Computed values

Compound; Symmetry; Functional; Volume [Å³/atom]; experimental value
BaMg2SnBi; P4/nmm; r²SCAN+rVV10; 30.2; -
PtS2; Pnnm; r2SCAN; 18.0; PtS2 (P-3m1): volume 18.26 Å³/atom (diffraction)
monoclinic Be₂BrF₃; #5; r2SCAN; 16.0; -
LuScOsPt; F-43m; PBEsol; 17.5; -
monoclinic Pb₂ZnI₆; #6; r²SCAN+rVV10; 41.1; -
hexagonal Cs₃OCl; #194; r²SCAN+rVV10; 34.6; Cs3OCl (Pnma): volume 34.30 Å³/atom (diffraction)
tetragonal CrSCl (chromium sulfide chloride); #109; r²SCAN+rVV10; 19.9; -
cubic PaAu₂Cd; #225; r2SCAN; 21.2; -
tetragonal EuSnCl₄; #123; r²SCAN+rVV10; 27.1; -
trigonal Ti₂BC; #164; r2SCAN; 10.7; -
rhombohedral Sr₂(BN₂)(N₃); #166; r2SCAN; 18.2; -
orthorhombic Ba₂Ge; #62; r²SCAN+rVV10; 38.1; volume 38.42 Å³/atom (diffraction)